{"formula": "In3AlO6", "sg": "P-6m2", "case": "(11-20) surface, 5.1 Å film", "xc": "DFT (r2SCAN)", "specific surface energy [J/m^2]": 1.3}
{"formula": "Pb₃SnSe₂Te₂(010)", "sg": "No. 8", "case": "film 6.6 angstroms in thickness", "xc": "DFT-PBEsol", "specific surface energy [J/m^2]": 0.5}
{"formula": "Na₂LaYSe₄", "sg": "No. 10", "case": "neutral interstitial La (Laᵢ), 32-site supercell", "xc": "N12", "remark": "doubtful: the moment doesn't fit the electron count, so bands are partly filled on this k-mesh", "total spin moment per cell [Bohr magnetons]": 0.649, "maximum site-projected spin moment [Bohr magnetons]": 0.083}
{"formula": "hexagonal close-packed Ba(0001)", "case": "film 14.2 angstroms in thickness", "xc": "MS-PBEl", "specific surface energy [J/m^2]": 0.3}
{"formula": "NbMo7", "sg": "R-3m", "case": "Ta substituting for Nb, 1 in 4", "xc": "v2-sregTM", "electronic DOS in a window of about ±0.4 eV centered on the Fermi energy [states/eV per atom]": 0.550}
{"formula": "Zr4As3", "sg": "I-43d", "case": "neutral Zr vacancy, 28-atom cell, Zr-rich", "xc": "DFT-PBEsol", "formation enthalpy [eV]": 1.8}
{"formula": "Ti₃V₃Pt₂", "sg": "No. 155", "xc": "r2SCAN+rVV10", "enthalpy of formation [eV per atom]": -0.6}
{"formula": "YNbSi(100)", "sg": "No. 129", "case": "film 5.9 angstroms in thickness", "xc": "r2SCAN+D3(BJ)", "electronic DOS in a window of about ±0.2 eV centered on the Fermi energy [states/eV per atom]": 1.134}
{"formula": "In5P4Sb", "sg": "I-4", "xc": "MACE-MPA-0 (machine-learned potential)", "atomic volume [Å^3/atom]": 28}
{"formula": "In₂AlAs₂Sb", "sg": "No. 8", "case": "Te atom occupying an As lattice site (TeAs) (next to 1 Al and 3 In), substitution level 1/12", "xc": "TM", "computed maximum bandgap in the neighbourhood of the Fermi energy [eV]": 0.233, "computed energy separation between the highest filled and lowest empty states [eV]": 0.000}
{"formula": "CaY₂Al₉", "sg": "No. 166", "case": "neutral Y-on-Al antisite defect (YAl) (site 2 of 3), 48-atom simulation cell, with respect to the elemental phases", "xc": "revTPSS", "remark": "doubtful: it includes the strain energy of another functional's geometry", "formation enthalpy [eV]": 0.0}
{"formula": "AlB2-type TaB₂", "sg": "No. 191", "xc": "DFT-PBEsol", "atomic volume [Å^3/atom]": 9, "measured": "volume = 8.81 Å³/atom (diffraction)"}
{"formula": "TiCrN₂", "sg": "No. 164", "case": "In atom occupying a Cr lattice site (InCr) (site 2 of 2), substitution level 1/12", "xc": "hybrid DFT (HSE06)", "remark": "not the ground state", "ΔE_sub [eV]": 2.7}
{"formula": "Zr2IrPtSi2", "sg": "Pmn21", "case": "(100) surface, 3.9 Å film", "xc": "hybrid DFT (HSE06)", "work function [eV]": 4.2}
{"formula": "Zr6RuTe2", "sg": "P31m", "case": "I substituting for Te, 1 in 6", "xc": "SOGGA", "electronic DOS in a window of about ±0.4 eV centered on the Fermi energy [states/eV per atom]": 0.818}
{"formula": "Hf3NbC2Si2", "sg": "P3m1", "xc": "DFT-PBEsol", "remark": "without LO-TO splitting", "highest optical phonon frequency at Γ [cm⁻¹]": 603}